When Al2CoTi (R3m) is calculated with EAM (force field) (remark: doubtful: it relaxed to a cell whose proportions differ from the given one's by over 8%), the bulk modulus is 91 GPa. When the (010) facet of Al2B3As3Sb2 (Imm2) (7.5 Å thick) is calculated with HSE06 hybrid DFT (remark: doubtful: it includes the strain energy of another functional's geometry), the surface formation energy is 0.86 J m-2. We ran TPSS on a neutral Pd-on-Y antisite in Al5PdY3 (P31m) (periodic cell with 27 atoms) and found that its DOS within ~0.4 eV of E_F is 0.463 states/eV per atom. We ran DFT-LDA on a slab cut parallel to the (110) plane of Mo4W3Nb4 (ca. 9 Å thick, in the ordered crystal's own setting) and found that its DOS within ~0.2 eV of E_F is 0.778 states/eV per atom. When the (110) facet of elpasolite CrNaRb2F6 (8.9 Å thick) is calculated with r2SCAN+rVV10, the surface formation energy is 0.65 J m-2. When SnHgAgLiS3Te (P1) is calculated with HSE06 hybrid DFT, the calculated band gap is 1.34 eV. When neutral Cu in an interstitial position in ZrBa2GeO6 (Fm-3m) (periodic cell with 40 atoms) is calculated with AK13 (remark: doubtful: the moment doesn't fit the electron count, so bands are partly filled on this k-mesh), the total spin magnetic moment of the cell is 0.792 μ_B and the maximum spin magnetic moment on a single atom is 0.235 μ_B. We ran GGA-PBEsol on In7TlTe4 (Cm) and found that its DOS within ~0.4 eV of E_F is 0.322 states/eV per atom and its excess enthalpy over a mechanical mixture of P63/mmc In2Te and P63/mmc Tl2Te is 2.612 meV/atom. When Ga2In2SSe3 (Pm) is calculated with DFT-LDA, the calculated band gap is 0.58 eV. Experiment gives SnO2 (rutile, P42/mnm) an ionisation energy of 8.5 eV. When the (110) facet of α-PbO2-type SnO2 (3.7 Å thick) is calculated with GGA-PBEsol, the ionization potential (IP) is 7.71 eV. When CoO2 (R-3m) is calculated with r2SCAN meta-GGA, the DOS within ~0.2 eV of E_F is 0.650 states/eV per atom, the Fermi velocity averaged over the Fermi surface is 1.771 10⁵ m/s, the spin polarization near E_F is -98.36 % and the maximum spin magnetic moment on a single atom is 0.697 μ_B. We ran WC on the (110) facet of Fe3Mn (P4/mmm) (7.8 Å thick) (remark: doubtful: it includes the strain energy of another functional's geometry) and found that its surface formation energy is 2.99 J m-2. When a two-dimensional crystal of Ga2TeSe (C2/m) (1-layer) is calculated with HSE12, the ionization potential (IP) is 6.15 eV. When P on the Te site (site 1 of 3) in Hg2Cd2STe3 (Pmm2) (1-in-12 replacement) is calculated with r2SCAN+SOC (remark: doubtful: it includes the strain energy of another functional's geometry), the substitution energy is 1.19 eV. We ran r2SCAN meta-GGA on Sb on the Pb site (site 1 of 2) in Cd2Pb3S5 (C2/m) (1-in-9 replacement) and found that its substitution energy is 2.06 eV. We ran HSEsol on SnTlTi6C2 (Fm-3m) and found that its polycrystalline longitudinal sound velocity is 6.215 km/s, its S-wave velocity of the polycrystalline material is 3.253 km/s and its Debye characteristic temperature from elastic data is 443.2 K. We ran GGA-PBEsol on ZrTl2Br6 (C2/m) and found that its ⟨ε_∞⟩ is 4.876 and its long-wavelength index of refraction (isotropic average) is 2.208. We ran GGA-PBEsol on the (100) facet of GaIn3ScN5 (Imm2) (5.2 Å thick) (remark: doubtful: the cells may differ in a second way, such as a distortion that only some of them made, so their differences needn't come from the stated change) and found that its calculated band gap is 0.00 eV. When the (100) facet of HfSbTe (Immm) (3.8 Å thick) is calculated with HSE06 hybrid DFT, the calculated smallest valence-to-conduction band gap at the same k-point is 0.702 eV. We ran PBEsol+DMFT on Pt on the Ag site (next to 5 Ag, 4 Sc and 1 Ti) in Ag4TiSc (P4/mmm) (1-in-16 replacement) and found that its largest long-lived d-shell local moment in the paramagnetic state is 0.634 μ_B and its maximum instantaneous local moment of a d shell is 1.784 μ_B. When the (100) facet of Pt2CoRh6 (C2/m) (10.8 Å thick) is calculated with r2SCAN meta-GGA, the calculated band gap is 0.00 eV. We ran r2SCAN meta-GGA on a neutral Hf monovacancy (site 1 of 4) in NbHf4CN4 (R3m) (periodic cell with 30 atoms) and found that its mean outward relaxation of the nearest neighbours around the defect is 0.114 Å and its maximum change in position of a host atom is 0.132 Å. Experimentally, bulk ZrSnS3 (Pnma) has a band gap of 1.16 eV (powder, optical measurement). We ran HSE06 hybrid DFT on the (010) facet of ZrSnS3 (Pnma) (7.4 Å thick) and found that its calculated smallest valence-to-conduction band gap at the same k-point is 2.383 eV. We ran r2SCAN+D3(BJ) on a sheet of Ti2TeSe6 and found that its conduction band minimum below the vacuum level is 5.22 eV.